Simulation summary

At the DFT (PBEsol) level, Ni2LaP2 (I4/mmm, no. 139) shows an electrical resistivity at 300 K of 23.4 μΩ-cm. In the lab, it shows a resistivity of 152 μΩ cm (polycrystal, 300 K, four-probe ac).